Task: estimate the r²SCAN result for Na2CdSiSeS3 (Cmc21).
Answer: conduction-band effective mass 0.31 m0

Q: What does MACE-MPA-0 (machine-learned potential) give for MnCo2B4 (Immm)?
A: The bulk modulus B is 261 GPa.

Q: What does HSE give for GaBr2 (C2/m) (under an applied pressure of 1.5 GPa)?
A: The E_onset (α = 10 μm⁻¹) is 3.879 eV, the reflectance R at λ = 589 nm is 13.34 %, the real refractive index (589 nm) is 2.151, the extinction coefficient at 589 nm is 0.000, the real refractive index (193 nm) is 2.211 and the extinction coefficient at 193 nm is 1.124.

Q: What does N12 give for SrFe2O6 (P63/mcm) (remark: not the ground state)?
A: The mean atomic volume is 12.2 A^3/atom.

Measurements on Tl2GeSe3 (P-1) find a = 6.925, b = 6.934, c = 8.771 Å (X-ray diffraction, on the paper's own axes) and a density of 6.81 g/cm³ (triclinic, X-ray density).
Q: What does GGA-PBEsol give for Tl2GeSe3 (P-1)?
A: The lattice parameter a is 6.810 Å, the lattice parameter b is 6.836 Å, the unit-cell parameter c is 8.683 Å, the mass per unit volume is 7.053 g/cm3 and the mean NN distance is 2.599 Å.

Q: What does DD-r2SCANH give for KCl3 (R-3m)?
A: The calculated Eg (direct) is 6.098 eV.

Q: What does rVV10 give for C10H12N2 (Cc) (remark: without LO-TO splitting)?
A: The highest-frequency Γ mode without LO–TO splitting is 3106 cm-1.

Task: estimate the HSE06+D3 result for monoclinic benzene (C6H6) (P21/c) (under an applied pressure of 1 GPa).
Answer: longest H bond length in the first coordination shell 1.083 Å

Q: What does MACE-MPA-0 (machine-learned potential) give for Ni5Si (P-62m)?
A: The mean atomic volume is 10.8 A^3/atom.

Task: estimate the r²SCAN result for Pb3Sn2Se5 (I4/mmm).
Answer: mean atomic volume 28.6 A^3/atom

Task: estimate the GGA-PBEsol result for EuAgTeF (P4/nmm).
Answer: mean atomic volume 21.1 A^3/atom

Q: What does GGA-PBEsol give for Y2Si2O7 (P21/m)?
A: The conduction-band effective mass is 0.47 m0.

Q: What does vdW-DF-C09 give for SrMoF6 (R-3) (remark: doubtful: it includes the strain energy of another functional's geometry)?
A: The heat of formation is -3.08 eV per atom.

Q: What does HSE give for wolframite-type ScTaO4?
A: The shortest center-to-vertex distance in the Ta coordination polyhedron is 1.891 Å and the longest Ta bond length in the first coordination shell is 2.127 Å.

Q: What does HSE06+D3(BJ) give for NbSeTe (P1)?
A: The calculated Eg is 0.00 eV.

Q: What does evGW0@r2SCAN give for NaGaCl3Br (Cm) (-3.6% axial strain along [010] at fixed cross-section)?
A: The calculated Eg (direct) is 7.359 eV.